Calculated properties

Task: estimate the HSE06 + spin-orbit coupling result for HfPd₄Sb₄Zr₂ [I4̄2m].
Answer: intrinsic Saa(600 K) -121 μV K⁻¹, intrinsic Saa(900 K) -36 μV K⁻¹, thermopower S (undoped, c direction, 600 K) -147 μV K⁻¹ and thermopower S (undoped, c direction, 900 K) -183 μV K⁻¹

Q: What does r²SCAN give for F₆K₂Tc [P3̄m1]?
A: The ω_max is 632 cm-1, the frequency of the highest longitudinal optical (LO) mode at the Γ point is 631 cm-1, the average phonon frequency ⟨ω⟩ is 246 cm-1, the Debye temperature θD from the average phonon frequency is 472 K, the largest phonon band gap is 223 cm-1 and the vibrational energy at 0 K is 45.7 meV/atom.

Task: estimate the r2SCAN+rVV10 and HSE06 result for C₅H₁₁CoNO₇S [P2₁].
Answer: ωLO,max 3646 cm-1

Q: What does r²SCAN give for O₅SiTiZn [Cc] (remark: signs depend on the cell's orientation)?
A: The piezoelectric modulus e11 is -1.05 C/m², the piezoelectric modulus e12 is -0.33 C/m², the piezoelectric modulus e13 is 0.62 C/m², the piezoelectric modulus e15 is -1.11 C/m², the piezoelectric modulus e24 is -0.03 C/m² and the piezoelectric modulus e26 is -0.08 C/m².

Q: What does r2SCAN+U give for NdFeO3 [Pnma] (remark: without LO-TO splitting)?
A: The highest Γ-point phonon frequency is 659 cm-1.
Experiment gives it a highest zone-centre phonon of 647.5 cm⁻¹ (single crystal, 300 K, polarized Raman).

Task: estimate the r2SCAN + spin-orbit coupling result for p-type carriers in CaO₆SbV [P3̄1c].
Answer: Seebeck coefficient S at T = 300 K and doping concentration 1e+18 cm⁻³ 796 μV K⁻¹, Seebeck coefficient S at T = 300 K and doping concentration 1e+19 cm⁻³ 598 μV K⁻¹, Seebeck coefficient S at T = 300 K and doping concentration 1e+20 cm⁻³ 400 μV K⁻¹ and Seebeck coefficient S at T = 300 K and doping concentration 1e+21 cm⁻³ 200 μV K⁻¹

Task: estimate the r2SCAN + spin-orbit coupling result for p-type carriers in CrO₁₂W₃ [P1].
Answer: Seebeck coefficient S at T = 300 K and doping concentration 1e+18 cm⁻³ 710 μV K⁻¹, Seebeck coefficient S at T = 300 K and doping concentration 1e+19 cm⁻³ 512 μV K⁻¹, Seebeck coefficient S at T = 300 K and doping concentration 1e+20 cm⁻³ 319 μV K⁻¹ and Seebeck coefficient S at T = 300 K and doping concentration 1e+21 cm⁻³ 158 μV K⁻¹

Q: What does HSE06 give for ClOSm [P4/nmm]?
A: The electronic part of the relative permittivity (εel) is 3.92, the index of refraction is 1.98, the n_max − n_min is 0.057, the sub-bandgap reflectance is 0.108 and the electronic contribution to the polarizability is 6.31 Å³ per formula unit.